Calculated properties

tetragonal RuIn$_3$ (#136) by r²SCAN → bulk modulus B 94 GPa
tetragonal BaCu$_9$Ge$_4$ (#140) by r²SCAN → theoretical density 8.08 g cm⁻³, decomposition energy (negative if stable) -11 meV/atom, cohesive energy (E$_{coh}$) 3.92 eV atom⁻¹, D(E$_F$) 0.18 per eV per atom
cubic Rb$_2$PdF$_6$ (#225) by r²SCAN → calculated band gap E$_g$ 2.82 eV
zircon-type ZrSiO$_4$, temperature: 600 by HSE06 → component of the lattice thermal conductivity tensor along c at 600 K (DFT-HSE06, BTE) 11.40 W/m-K
Y3HfAs4 (Cmmm) by r²SCAN → bulk modulus B 94 GPa
B2 NiGa (#221) by r²SCAN → V/N 11.9 Å^3/atom [measured: volume = 12.09 Å³/atom (diffraction)]
orthorhombic RhZn$_6$ (#65) by r2SCAN, for the best-conducting or the mean polarisation → first plasmon energy E$_p$ (best-conducting or mean polarisation) 13.80 eV
orthorhombic SrBi$_3$O$_7$ (#62) by r²SCAN → V/N 16.4 Å^3/atom